According to M08-HX, MgNaAsO$_{4}$ in I$\bar{4}$ (at p = 20 GPa) has a calculated lowest direct bandgap of 9.296 eV.
At the MS-B86bl level, ordered Ga$_{0.5}$Al$_{1.5}$AsBi in P3m1 (fixed GaAl$_{3}$As$_{2}$Sb$_{2}$ cell) shows a N(E) within ~0.2 eV of E$_{F}$ of 0.046 states/eV per atom.
According to TM, LaSrSbS in R3m (fixed SrLaAsS cell) has a N(E) within ~0.2 eV of E$_{F}$ of 0.116 states/eV per atom.
At the LAK level, L12 Mn$_{3}$Ge in Pm$\bar{3}$m (-1.2% uniaxial deformation along [001]) (remark: doubtful) shows a cell volume per atom of 16 Å3/atom.
At the HISS level, HfTi$_{3}$CN$_{3}$ in P4mm shows a calculated bandgap energy of 0.0 eV.
According to LDA, boron monophosphide (BP) in P6$_{3}$/mmc has a cell volume per atom of 10 Å3/atom. As measured, BP (F-43m) has a volume of 11.68 Å³/atom (diffraction).
At the GFN1-xTB (tight binding) level, InAl3P2As2 in Amm2 (+3.6% uniaxial strain along [100], other dimensions held) shows a strain-induced change in total energy of 9.272 meV per atom and a tension-positive uniaxial stress of 3.540 GPa.
According to HSE06, ordered Si$_{0.5}$Ge$_{0.1}$Sn$_{0.4}$ in I$\bar{4}$m2 (at p = 2 GPa) has an a of 4.147 Å, a length of lattice vector c of 29.33 Å, a density of 4.529 g/cc, a ⟨d$_{NN}$⟩ of 2.529 Å, a minimum first-shell coordination distance d$_{min}$ of Si of 2.450 Å and a longest Si–neighbour distance in the first coordination sphere of 2.566 Å.
According to PBEsol, LaAl2LuO6 in P3m1 (remark: without LO-TO splitting) has an ω$_{max}$(Γ) of 821 cm⁻¹.
According to r2SCAN, SbInS$_{3}$ in R3c has a cell volume per atom of 25 Å3/atom.
According to r2SCAN, SrLi2GeS2Se2 in C2 (+2% biaxial strain in the (001) plane, other dimensions held) (remark: without LO-TO splitting) has an ω$_{max}$(Γ) of 375 cm⁻¹.
At the PBEsol level, Pd$_{2}$ZrSi$_{2}$ in I4/mmm shows a cell volume per atom of 16 Å3/atom.
According to r2SCAN, Mg3Hg3S4Se2 in P3m1 has a calculated bandgap energy of 0.4 eV.
According to PBEsol, tetragonal copper nitroprusside (CuFeC$_{5}$N$_{6}$O) (ε$_{biax}$ = +2.4% in the (001) plane) has a magnetic moment of 0.1 μB per atom.
At the rMS-RPBEl level, ThLi$_{2}$Rb$_{2}$O$_{4}$ in C2/m (ε$_{biax}$ = +0.75% in the (010) plane) shows a cell volume per atom of 17 Å3/atom.
According to r2SCAN, WY$_{2}$N$_{4}$ in Fddd has a density of 6.649 g/cc, a ⟨d$_{NN}$⟩ of 1.992 Å, an a of 6.502 Å, a cell parameter along the b axis of 10.35 Å, a length of lattice vector c of 12.40 Å and a mean bond length between the Y site and its 6 nearest neighbours of 2.419 Å.
According to PBEsol, HfSnSi$_{2}$O$_{8}$ in Cmmm has an average electron effective mass of 0.38 m₀.
At the MACE-MPA-0 (machine-learned potential) level, TiIr in Pm-3m shows a cell volume per atom of 15 Å3/atom. Experimentally, TiIr (P4/mmm) has a volume of 14.74 Å³/atom (diffraction).
At the r2SCAN level, IrSbTe in P2$_{1}$3 shows a VRH shear modulus G of 88.89 GPa, a Young's modulus E in the Hill approximation of 218.4 GPa, an elastic stiffness c11 of 280.1 GPa, an elastic stiffness c12 of 61.01 GPa and an elastic stiffness c44 of 77.28 GPa.
At the PBEsol level, GaAuHf in F$\bar{4}$3m shows a bulk elastic modulus of 137 GPa.
At the r2SCAN level, Zn2SeTe in R3m (+1% biaxial strain in the (0001) plane) shows a cell volume per atom of 26 Å3/atom.
At the HSE06 level, Ta5Mo3 in Im-3m (remark: doubtful: it includes the strain energy of another functional's geometry) shows an E$_{form}$ of -0.1 eV atom⁻¹.
According to r2SCAN, ZnBa$_{2}$SeO$_{6}$ in Fm$\bar{3}$m (ε$_{biax}$ = +1.2% in the (001) plane) has a cell volume per atom of 13 Å3/atom.
According to HSE06, Ni$_{2}$CoFe in P4/mmm (ε$_{biax}$ = +2% in the (001) plane) has a lowest Γ-point phonon frequency excluding acoustic modes (imaginary reported as negative) of 195.9 cm⁻¹.